First-principles data

crystal; symmetry; case; theory; calculated bandgap energy [eV]; observed
As2AuK4Rb; R-3m; at the lattice parameters of RbK4AuSb2; HSE06; 0.8; -
B1 magnesium telluride; -; pressure: 0.5 GPa; QSGW; 1.7; MgTe (phase not stated) at ambient pressure: band gap = 3.5 eV (approximate)
In2SbAsS6; Pmn21; -; B3LYP; 2.4; -
C3HfZr2; P3m1; -; GLLB-SC; 1.1; -
TiNbAlC; P-6m2; -; PBEsol; 0.0; -
rock-salt SrO; Fm-3m; +2.4% shear strain between [001] and [110]; GLLB-SC; 6.9; unstrained SrO (Fm-3m): band gap = 5.7 eV
Ti2Pd3Ag; P4mm; on the lattice of Hf2Pd3Ag; PBEsol; 0.0; -
D022 VPt3; I4/mmm; +3% biaxial strain in the (100) plane, other dimensions held; PBEsol; 0.0; -
beta-WB; Cmcm; -0.5% uniaxial strain along [001]; r2SCAN; 0.0; unstrained WB (β, orthorhombic Bf CrB-type, Cmcm): band gap = 0 eV (metallic, no gap)
Al2PAs; Pmc21; +0.5% uniaxial strain along [100]; r2SCAN; 2.1; -
HfNZnZr; C2/m; -; r²SCAN+SOC; 0.0; -
Ru3V; Pmm2; -; HSE06; 0.0; -